First-principles data

PBEsol predicts that ordered Nb₀.₅Ta₀.₅N [Pmm2] has a configurational energy relative to the ordered P-6m2 structure containing 25% unlike pairs of -0.650 meV/atom.
PBEsol predicts that MnLiNa₂F₆ [Fm-3m] has a density of states within about 0.2 eV of the Fermi energy of 0.424 states/eV per atom, a spin polarization around the Fermi energy of 100 % and a maximum spin magnetic moment on a single atom of 3.625 μB.
PBE predicts that ordered Sn₀.₅Ge₀.₅Se [R-3m] has an enthalpy of formation of -0.31 eV per atom.
LDA predicts that Ge₂ZrSnO₆ [P4/mmm] has a volume of 13.0 Å3/atom.
PBEsol predicts that ordered Cd₀.₂₅Zn₀.₇₅O [Cm] (biaxial ε∥ = -2%, (100) plane) (remark: doubtful: the gap is so narrow that the bands may be inverted) has a conduction-band effective mass of 0.06 m0.
r2SCAN gives Al₂Cu₃Ni₃ [Pmm2] an enthalpy of formation of -0.31 eV per atom.
r2SCAN predicts that Zn₃CdSO₃ [Pm] (biaxial ε∥ = +1.5%, (001) plane) has a volume of 15.1 Å3/atom.
PBEsol gives ordered Ga₀.₂₅Al₀.₇₅N [P-43m] a νH of 0.256, a Vickers hardness HV from an empirical formula of 17.47 GPa, a longitudinal sound velocity vl (polycrystalline) of 9.382 km/s, a vt (polycrystal) of 5.371 km/s and a ΘD (elastic) of 806.3 K.
PBE predicts that cotunnite-type SrH2 [Pnma] (-3.6% biaxial strain in the (001) plane) has a cell length a of 6.135 Å, a unit-cell edge length b of 3.720 Å, a c of 7.468 Å, a density of 3.493 g/cc, an average distance from each atom to its closest neighbor of 2.467 Å and a shortest H–neighbor distance in the first coordination shell of 2.400 Å. Measurements on SrH2 (Pnma) find a = 6.361, b = 3.857, c = 7.303 Å (293 K, diffraction, on the paper's own axes). Measurements on unstrained SrH2 (distorted PbCl2 type, Pnma) find a density of 3.27 g/cm³.
optB88-vdW predicts that ordered Sn₁.₅Ge₀.₅SiN₄ [Pm] has a theoretical band gap Eg of 1.10 eV.
PBEsol predicts that ordered In₀.₅Al₀.₅ScSe₃ [R3] has a volume of 23.3 Å3/atom.
r2SCAN gives SiO₂ [C222₁] (biaxial ε∥ = -4.5%, (100) plane) a maximum first-shell bond length around silicon of 1.618 Å and a strain component in the direction normal to (100) of -1.466 %.
PBE gives BiMn2VO7 [Cm] (+1% biaxial strain in the (001) plane) a maximum spin magnetic moment on a single atom of 3.608 μB, a strain-induced change in total energy of 1.610 meV/atom and an avg. in-plane stress (+ = tension) of 2.292 GPa.
PBE predicts that Fe₂Mn [P-3m1] (biaxial ε∥ = -0.75%, (0001) plane) has a magnetization M of 1.68 μB/atom.
PBEsol predicts that In₂Zn₃Si₃N₈ [Pm] (-1.5% strain along the [100] axis, no transverse cell relaxation) has a conduction-band effective mass of 0.23 m0.
PBE gives CdZnO2 [R3m] (+1% biaxial strain in the (0001) plane, other dimensions held) (remark: doubtful: the gap is so narrow that the bands may be crossed or inverted) a theoretical Eg^dir of 0.075 eV.
PET-OMat-S (machine-learned potential) gives ordered In₀.₅Al₀.₅P₀.₅As₀.₅ [R3m] a lowest Γ-point phonon frequency excluding acoustic modes (imaginary reported as negative) of 67.12 cm⁻¹.
rSCAN predicts that VNaKF₆ [F-43m] has a magnetization M of 0.11 μB/atom.
PBE+U predicts that NiCd₇O₈ [Cm] has a maximum spin magnetic moment on a single atom of 1.810 μB.
WC gives ZrHgN₂ [R-3m] a volume of 13.2 Å3/atom.
PET-OMat-S (machine-learned potential) predicts that MoNbCN [R3m] (biaxial ε∥ = -3%, (0001) plane) has a volume of 10.5 Å3/atom.
PBE+U gives HgVSbO4 [P4322] a maximum spin magnetic moment on a single atom of 0.000 μB.
HSE06@PBE gives an ultrathin sheet of GeSb₂Te₄ (in the unit cell of SnSb₂Te₄) an electron affinity (EA) of 4.24 eV.
PET-OMat-S (machine-learned potential) predicts that PbSnS3 [R3m] has an elastic modulus C44 of 2.67 GPa.